At the HSE06@PBE level, orthorhombic Al2GaAsSb2 (Imm2) (pressure: 4.5 GPa) shows a calculated direct gap Eg,dir of 1.457 eV.
At the HSE06@PBE level, trigonal InGa5P6 (P3m1) shows a calculated direct gap Eg,dir of 1.958 eV.
According to HSE06@PBE, GaInO3 II (pressure: 3 GPa) has a calculated direct gap Eg,dir of 3.541 eV. As measured, GaInO3 (β-Ga2O3 type, C2/m) at ambient pressure has a band gap of 3.3 eV (approximate).
According to HSEsol, monoclinic HfLu2SiO7 (Cm) has a calculated direct gap Eg,dir of 6.150 eV.
According to DFT-PBE, cubic strontium titanate has a calculated direct gap Eg,dir of 2.129 eV. Measurements on it find a smallest direct gap of 3.77 eV (cubic perovskite, single crystal, 300 K, spectroscopic ellipsometry).
At the PBE+D2 level, tetragonal AlCuF2Cl2 (P4mm) shows a calculated direct gap Eg,dir of 0.853 eV.
According to r2SCAN+D3(BJ), MgPbO3 (R3c) (at 5 GPa) has a calculated direct gap Eg,dir of 1.497 eV.
At the DFT-r2SCAN level, monoclinic VTaO5 (Pm) (pressure: 6 GPa) shows a calculated direct gap Eg,dir of 1.579 eV.
At the HSE06@PBE level, orthorhombic SnGa4SiO10 (Amm2) (at the lattice parameters of Al4SnSiO10) shows a calculated direct gap Eg,dir of 5.016 eV.
At the PBE0@PBE level, orthorhombic Si2GeO6 (C222) (biaxial ε∥ = +3%, (100) plane) shows a calculated direct gap Eg,dir of 6.795 eV.
At the LDA+SOC level, strontium carbide-II shows a calculated direct gap Eg,dir of 2.487 eV.
According to PBE0, monoclinic Bi2Sb4Se2Te7 (C2/m) (remark: doubtful: the step to a band edge, which was taken from another method's bands, may not hold here) has a calculated direct gap Eg,dir of 0.477 eV.
At the GLLB-SC level, monoclinic ZnHgCd4Se6 (Cm) (pressure: 4 GPa) shows a calculated direct gap Eg,dir of 1.094 eV.
At the GW (G0W0 from PBE) level, cubic perovskite yttrium orthoaluminate shows a calculated direct gap Eg,dir of 5.281 eV.
According to DFT-PBE, Ta3VO10 (P-4) has a calculated direct gap Eg,dir of 2.242 eV.
According to PBE0, cubic aluminum nitride (F-43m) (ε = +2.4% along [111], all other strain components zero) has a calculated direct gap Eg,dir of 6.118 eV. When AlN (F-43m) is measured, the smallest direct gap is 5.93 eV (film, spectroscopic ellipsometry).
According to GW (G0W0 from LDA), orthorhombic SnSiO4 (Cmmm) has a calculated direct gap Eg,dir of 4.635 eV.
At the DFT-r2SCAN level, orthorhombic WTeO6 (Pmma) shows a calculated direct gap Eg,dir of 0.799 eV.
At the PBE0@PBE level, monoclinic Cd3Mg2SeTe4 (Cm) (ε_[010] = +1.5%, uniaxial) shows a calculated direct gap Eg,dir of 2.536 eV.
At the HSE06@PBE level, orthorhombic Ga2SiO5 (Pnma) (biaxial ε∥ = -3%, (010) plane) shows a calculated direct gap Eg,dir of 5.292 eV.
At the PBE0@PBE level, willemite-II silicon nitride (ε_[001] = -1%, uniaxial) shows a calculated direct gap Eg,dir of 6.389 eV. As measured, unstrained Si3N4 (Fd-3m) has a band gap of 4.85 eV (powder, soft X-ray emission and absorption).
At the DFT-PBEsol level, a nanosheet of MoW2Te2SSe3 (+1.5% equibiaxial in-plane strain) shows a calculated direct gap Eg,dir of 1.219 eV.
According to GW (G0W0 from PBE), orthorhombic AlIn2As2Sb (Imm2) has a calculated direct gap Eg,dir of 0.753 eV.
At the HSE06@PBE level, Ga5Al3Se8 (P3m1) (+2% biaxial strain in the (0001) plane) shows a calculated direct gap Eg,dir of 1.561 eV.
According to GW (G0W0 from PBE), orthorhombic In2YN3 (Immm) has a calculated direct gap Eg,dir of 0.922 eV.
According to HSE06@PBE, orthorhombic magnesium tantalate (Cmmm) has a calculated direct gap Eg,dir of 4.472 eV. When MgTa2O6 (P42/mnm) is measured, the optical gap is 4.28 eV (at an unstated temperature, from the absorption edge in transmission, on a single crystal).
According to DFT-PBE, monoclinic Ti3HfO8 (P2/m) (biaxial ε∥ = -1.2%, (001) plane) has a calculated direct gap Eg,dir of 2.045 eV.
At the HSE06@PBE level, GaAl2BN4 (Pm) (at 6 GPa) shows a calculated direct gap Eg,dir of 4.730 eV.
At the HSE06@PBE level, monoclinic Cd5PbS3Se3 (Cm) (applied [100]–[010] shear of +2.25%) shows a calculated direct gap Eg,dir of 2.070 eV.
At the WC level, triclinic SbAsV2O8 (P1) (at the lattice parameters of SbAsTa2O8) shows a calculated direct gap Eg,dir of 1.187 eV.
At the LAK level, rhombohedral Al2Ga3Sb5 (R3m) (pressure: 1.5 GPa) shows a calculated direct gap Eg,dir of 0.825 eV. Measurements on Al0.4Ga0.6Sb (alloy, F-43m) find a band gap of 1.16 eV (300 K, cast ingot, p-type 8.6e17 to 2.8e18 cm-3, optical).
At the HSE06@PBE level, tetragonal SnZrBa2O6 (P4/mmm) (ε_[100] = +1%, uniaxial) shows a calculated direct gap Eg,dir of 4.229 eV. Measurements on unstrained BaZr0.5Sn0.5O3 (alloy, Pm-3m) find a band gap of 4.2 eV (UV-vis diffuse reflectance at room temperature).